Formula; Space group; System; Theory; Result; lab value
CrPoBr; P21/m, no. 11; -; HSE; calculated direct gap E_g^dir 1.22 eV; -
Cu3BeO4; P42/mmc, no. 131; -; r²SCANh; "calculated direct gap E_g^dir 1.84 eV; calculated density 5.69 g/cm^3; formation energy ΔE_cp relative to the most competing phases 19 meV atom⁻¹"; -
MgTe2I6; Fddd, no. 70; -; HSE; "calculated direct gap E_g^dir 1.15 eV; calculated band gap including spin-orbit coupling 1.06 eV"; -
BaBe(CO3)2; I-42d; -; HSE; "calculated direct gap E_g^dir 6.61 eV; calculated density 3.53 g/cm^3; formation energy ΔE_cp relative to the most competing phases 28 meV atom⁻¹"; -
Hg2Cd3Se5; P3121; -; r²SCAN+rVV10; calculated direct gap E_g^dir 1.06 eV; -
Mg2MnVO4; P2/m, no. 10; -; r²SCAN; calculated direct gap E_g^dir 1.97 eV; -
PdGeS3; C2/m, no. 12; no spin; r²SCAN+rVV10; calculated direct gap E_g^dir 1.68 eV; -
La2FeS4; P-1; -; r²SCAN+rVV10; calculated direct gap E_g^dir 0.44 eV; -
CaFeScO4; P21/c, no. 14; -; r²SCAN+U; calculated direct gap E_g^dir 2.49 eV; -
Te2S6; P21/c, no. 14; -; HSE; calculated direct gap E_g^dir 2.30 eV; -
CaAl2C2; P-3m1, no. 164; -; HSE; calculated direct gap E_g^dir 2.76 eV; -
MgTiN2; R-3m, no. 166; -; r²SCAN; calculated direct gap E_g^dir 1.71 eV; -
IrSF; R-3, no. 148; -; r²SCAN+rVV10; calculated direct gap E_g^dir 1.33 eV; -
ZnBeWMoN4; P3m1; -; HSE; calculated direct gap E_g^dir 2.01 eV; -
LaTiO2N (lanthanum titanium oxynitride); Pna21, no. 33; -; r²SCANh; "calculated direct gap E_g^dir 2.83 eV; calculated band gap including spin-orbit coupling 2.81 eV; calculated density 6.27 g/cm^3; formation energy ΔE_cp relative to the most competing phases 22 meV atom⁻¹"; -
GdTaO4 (gadolinium tantalate); P21/c, no. 14; -; HSE; calculated direct gap E_g^dir 5.46 eV; -
Zn2Sb2O7; Fd-3m; no spin; r²SCAN; calculated direct gap E_g^dir 2.21 eV; -
CsBiMoSe5; P1; -; r²SCAN; calculated direct gap E_g^dir 0.59 eV; -
BaMnTaO5; C2/m; -; r²SCAN+U; calculated direct gap E_g^dir 1.76 eV; -
Ra4AcThMo2O12; Pm, no. 6; -; HSE; "calculated direct gap E_g^dir 1.43 eV; calculated density 8.50 g/cm^3; formation energy ΔE_cp relative to the most competing phases 16 meV atom⁻¹"; -
CsMn2SbBr2; P63/mmc, no. 194; -; r²SCAN; calculated direct gap E_g^dir 2.00 eV; -
SrIn2GeO6; Ibca, no. 73; -; r²SCAN; calculated direct gap E_g^dir 2.05 eV; -
ZnOs2O6; P42/mnm, no. 136; -; HSE; calculated direct gap E_g^dir 1.48 eV; -
Rb2KNaTc2O3(PO4)2; R3, no. 146; -; HSE; "calculated direct gap E_g^dir 3.06 eV; calculated density 3.71 g/cm^3; formation energy ΔE_cp relative to the most competing phases 61 meV atom⁻¹"; -
Mg3SbP; R3m, no. 160; -; r²SCAN+rVV10; calculated direct gap E_g^dir 2.07 eV; -
HgCd4Te5; R3m, no. 160; -; HSE06+D3; "calculated direct gap E_g^dir 1.13 eV; calculated density 6.38 g/cm^3; formation energy ΔE_cp relative to the most competing phases 2 meV atom⁻¹"; HgCd4Te5 (alloy, F-43m): band gap 1.05 eV (300 K, optical transmission)
SrSc2SiO6; C2/c, no. 15; -; r²SCAN; calculated direct gap E_g^dir 4.66 eV; -
Nb2VS4; Pmma, no. 51; -; HSE; calculated direct gap E_g^dir 0.93 eV; -
CrGe2O6; P42/mnm, no. 136; -; r²SCAN+U; calculated direct gap E_g^dir 0.82 eV; -
Zn6TcO8; Fm-3m, no. 225; -; HSE; calculated direct gap E_g^dir 2.45 eV; -
PbPd2TiO5; Cmmm, no. 65; -; r²SCAN; calculated direct gap E_g^dir 0.82 eV; -
Al3O4(OH); C2, no. 5; -; HSE; calculated direct gap E_g^dir 8.01 eV; -